First-principles data

Lu₇Y₈CoO₃₂ (space group Cm, monoclinic) was studied in r²SCAN (remark: the magnetic order is undecided), where its net magnetization equals 0.08 μB per atom. TmVO4 (space group I41/amd) was studied in HSE (remark: 4f levels left out), where its calculated min. direct gap equals 4.47 eV. As measured, TmVO4 (I41/amd) has a band gap of 3.7 eV (optical measurement). Within HSE, ScSr₂KSi₂O₈ (space group P3̄m1, trigonal) is found to have a calculated min. direct gap of 6.29 eV. Sc3Si (space group P42/n) was studied in r²SCAN (remark: the magnetic order is undecided), where its maximum local magnetic moment equals 0.28 μB, its μ_0M_s equals 0.17 T, its magnitude of the spin polarization at the Fermi level equals 3 % and its ferromagnetic stabilization energy relative to the lowest competing magnetic order equals 0.0 meV per magnetic atom. The (010) surface of NbMo (space group Cmmm) was studied in the study of adsorption in HSE06+D4 (starting from r2SCAN's structures), where its CO adsorption energy (HSE06+D4) equals -2.57 eV. Within r²SCAN, GaNi₆Si (space group Fm3̄m, cubic) is found to have a V/N of 10.7 Å3/atom. Cd₅HgO₆ (space group C2/m, monoclinic) was studied in r2SCANh, where its calculated energy gap equals 0.20 eV. Within r2SCAN+rVV10, HfK₄Se₄ (space group P4₂/nmc, tetragonal) is found to have a crystallographic density Dx of 3.53 g cm⁻³, a signed distance to the hull of all other phases (positive above) of 6 meV per atom and an atomization energy per atom of 3.85 eV per atom. Within HSE, SnHgSbAs (space group Cc, monoclinic) is found to have a calculated energy gap of 0.00 eV. Co₄Fe₃Si (space group I4̄m2, tetragonal) was studied in r²SCAN, where its V/N equals 11.2 Å3/atom. Within r2SCAN+rVV10, ScBiO₄ (space group Cmmm, orthorhombic) is found to have a bulk modulus of 171 GPa. Within r²SCAN, BiTm (space group Fm3̄m, cubic) (remark: 4f moments left out) is found to have a net magnetization of 0.00 μB per atom.